Computed values

compound, symmetry, system, experiment, theory, result
Na3Ca3AlP4, P63mc, -, "a = 9.165, c = 7.027 Å (200 K, diffraction)", r²SCAN, cell length a 9.158 Å; c-axis lattice parameter 7.024 Å
RhBiS, P213, "nickel substituting for rhodium (NiRh), 25% Ni doping", -, r²SCAN, cell length a 6.160 Å; average bond length at the dopant site (6 nearest neighbors) 2.527 Å; per-atom volume change ΔV/V0 -1.220 %
PrFeSi, P4/nmm, -, "a = 4.072, c = 6.927 Å (PbFCl type)", GGA-PBEsol, cell length a 3.988 Å; c-axis lattice parameter 6.591 Å; ρ_calc 7.125 g/cm^3; mean nearest-neighbor separation 2.503 Å; smallest interatomic separation 2.304 Å
TaPd, P4/nmm, "cadmium substituting for palladium (CdPd), 1 in every 16 substituted", -, r²SCAN, cell length a 3.296 Å; c-axis lattice parameter 6.084 Å; average bond length at the dopant site (14 nearest neighbors) 2.976 Å; per-atom volume change ΔV/V0 0.842 %
monoclinic LaTaO4, P21/c, "Nb substituting for Ta, 1 in 4", -, r²SCAN, cell length a 7.661 Å; length of lattice vector b 5.576 Å; c-axis lattice parameter 7.827 Å; average bond length at the dopant site (6 nearest neighbors) 1.997 Å; per-atom volume change ΔV/V0 -0.035 %
AgMnTiS4, Imma, "In substituting for Ti, 1 in 4", -, GGA-PBEsol, cell length a 7.188 Å; length of lattice vector b 7.151 Å; c-axis lattice parameter 10.10 Å; average bond length at the dopant site (6 nearest neighbors) 2.595 Å; per-atom volume change ΔV/V0 1.477 %
CdHg3Te4, Pmn21, "bismuth substituting for tellurium (BiTe) (site 2 of 3), 1 in every 16 substituted", -, r²SCAN, cell length a 9.218 Å; length of lattice vector b 8.052 Å; c-axis lattice parameter 7.666 Å; average bond length at the dopant site (4 nearest neighbors) 2.830 Å; per-atom volume change ΔV/V0 0.208 %
La2Rh4Ge3Si, P-4m2, "silver substituting for rhodium (AgRh) (site 1 of 3), 1 in every 16 substituted", -, r²SCAN, cell length a 4.281 Å; c-axis lattice parameter 10.10 Å; average bond length at the dopant site (4 nearest neighbors) 2.612 Å; per-atom volume change ΔV/V0 0.799 %
SrMgGe, Pnma, "phosphorus substituting for germanium (PGe), 1 in every 8 substituted", -, r²SCAN, cell length a 7.744 Å; length of lattice vector b 4.545 Å; c-axis lattice parameter 8.778 Å; average bond length at the dopant site (9 nearest neighbors) 3.133 Å; per-atom volume change ΔV/V0 -0.090 %
MnAl3, Fmmm, -, MnAl3 (phase not stated): density 3.896 g/cm³ (X-ray), r²SCAN, cell length a 5.320 Å; length of lattice vector b 5.323 Å; c-axis lattice parameter 7.883 Å; ρ_calc 4.043 g/cm^3; mean nearest-neighbor separation 2.660 Å; average bond length from Al to its 12 closest atoms 2.703 Å
Ba6HfO8, Fm-3m, "calcium substituting for barium (CaBa), 1 in every 12 substituted", -, r²SCAN, cell length a 10.69 Å; average bond length at the dopant site (6 nearest neighbors) 2.621 Å; per-atom volume change ΔV/V0 -1.805 %
La3Fe2N3P2, I4/mmm, -, -, r²SCAN, cell length a 3.793 Å; c-axis lattice parameter 21.26 Å; ρ_calc 6.868 g/cm^3; mean nearest-neighbor separation 2.171 Å; smallest interatomic separation 1.722 Å
Cu4Zn2Sn2CSe7, Cm, middle pair, -, r²SCAN, cell length a 23.87 Å; length of lattice vector b 7.792 Å; c-axis lattice parameter 7.830 Å; shortest C–C distance 5.523 Å
Ti7Ni3, P63mc, -, Ti7Ni3 (amorphous): density 5.54 g/cm³, r²SCAN, cell length a 7.876 Å; c-axis lattice parameter 5.648 Å; ρ_calc 5.595 g/cm^3; mean nearest-neighbor separation 2.459 Å; smallest interatomic separation 2.402 Å
La2PdCu3As4, P-4m2, -, -, r²SCAN, cell length a 4.373 Å; c-axis lattice parameter 9.785 Å
InAl5P6, C222, "sulfur substituting for phosphorus (SP) (next to 3 Al and 1 In), 1 in every 12 substituted", -, r²SCAN, cell length a 5.544 Å; length of lattice vector b 16.46 Å; c-axis lattice parameter 5.560 Å; average bond length at the dopant site (4 nearest neighbors) 2.483 Å; per-atom volume change ΔV/V0 -0.507 %
Ta2WAlC2, P3m1, "hafnium substituting for tantalum (HfTa) (site 3 of 4), 1 in every 16 substituted", -, r²SCAN, cell length a 3.081 Å; c-axis lattice parameter 19.00 Å; average bond length at the dopant site (3 nearest neighbors) 2.228 Å; per-atom volume change ΔV/V0 0.503 %
gallium mononitride, -, "hafnium substituting for gallium (HfGa), 1 in every 18 substituted", -, r²SCAN, cell length a 3.221 Å; c-axis lattice parameter 5.238 Å; average bond length at the dopant site (4 nearest neighbors) 2.040 Å; per-atom volume change ΔV/V0 2.912 %
LiNbO3-type zinc metatitanate, -, "rhodium substituting for zinc (RhZn), 1 in every 8 substituted", -, r²SCAN, cell length a 5.086 Å; c-axis lattice parameter 13.81 Å; average bond length at the dopant site (6 nearest neighbors) 2.110 Å; per-atom volume change ΔV/V0 0.539 %
La3TiPd12, P4/mmm, "hafnium substituting for lanthanum (HfLa) (site 1 of 2), 1 in every 6 substituted", -, r²SCAN, cell length a 4.109 Å; c-axis lattice parameter 16.31 Å; average bond length at the dopant site (12 nearest neighbors) 2.855 Å; per-atom volume change ΔV/V0 -2.041 %
Sn3Si13, Pm, "Pb substituting for Sn (site 2 of 3), 1 in 6", -, r²SCAN, cell length a 6.932 Å; length of lattice vector b 3.981 Å; c-axis lattice parameter 13.15 Å; average bond length at the dopant site (4 nearest neighbors) 2.623 Å; per-atom volume change ΔV/V0 0.466 %
ullmannite-type IrBiSe, -, "tin substituting for bismuth (SnBi), 1 in every 8 substituted", -, r²SCAN, cell length a 6.331 Å; average bond length at the dopant site (4 nearest neighbors) 2.680 Å; per-atom volume change ΔV/V0 -0.638 %
TlSn2Br5, Fmmm, -, -, GGA-PBEsol, cell length a 11.54 Å; length of lattice vector b 11.54 Å; c-axis lattice parameter 14.23 Å
wurtzite-derived zinc silicon nitride, -, "tin substituting for silicon (SnSi), 1 in every 8 substituted", -, r²SCAN, cell length a 5.314 Å; length of lattice vector b 6.308 Å; c-axis lattice parameter 5.080 Å; average bond length at the dopant site (4 nearest neighbors) 2.014 Å; per-atom volume change ΔV/V0 3.571 %
Sr2Pt4PdGa3, P-4m2, "cadmium substituting for gallium (CdGa) (8-fold site), 1 in every 12 substituted", -, r²SCAN, cell length a 4.209 Å; c-axis lattice parameter 11.08 Å; average bond length at the dopant site (8 nearest neighbors) 2.861 Å; per-atom volume change ΔV/V0 0.579 %
Fe2CoGaC, P2/m, "sulfur substituting for carbon (SC), 1 in every 6 substituted", -, r²SCAN, cell length a 3.843 Å; length of lattice vector b 3.789 Å; c-axis lattice parameter 3.882 Å; average bond length at the dopant site (6 nearest neighbors) 2.148 Å; per-atom volume change ΔV/V0 4.238 %
CaScPt2Ga2, P-3m1, "Mg substituting for Sc, 1 in 6", -, r²SCAN, cell length a 4.370 Å; c-axis lattice parameter 6.981 Å; average bond length at the dopant site (12 nearest neighbors) 2.889 Å; per-atom volume change ΔV/V0 -0.229 %
calcium wolframate, C2/c, "zinc substituting for tungsten (ZnW), 1 in every 4 substituted", -, HSE06, cell length a 5.302 Å; c-axis lattice parameter 11.56 Å; average bond length at the dopant site (4 nearest neighbors) 1.954 Å; per-atom volume change ΔV/V0 2.861 %
Ti3NbGe8, C222, -, -, r²SCAN, cell length a 8.630 Å; length of lattice vector b 8.791 Å; c-axis lattice parameter 5.027 Å
BaLa2ZnO5, I4/mcm, -, "a = 6.909, c = 11.591 Å (diffraction)", HSE06, cell length a 6.892 Å; c-axis lattice parameter 11.59 Å
TiCoSi, P4/nmm, -, -, r²SCAN, cell length a 3.602 Å; c-axis lattice parameter 6.070 Å
Sc3Pt2Al, Immm, -, -, r²SCAN, cell length a 3.596 Å; length of lattice vector b 4.363 Å; c-axis lattice parameter 14.52 Å; ρ_calc 8.051 g/cm^3; mean nearest-neighbor separation 2.713 Å; average bond length from Al to its 12 closest atoms 2.968 Å